Calculated properties

## hexagonal titanium diboride
r²SCAN-L results
formation energy per atom: -1.1 eV per atom
expt.: formation enthalpy = -323.9 kJ/mol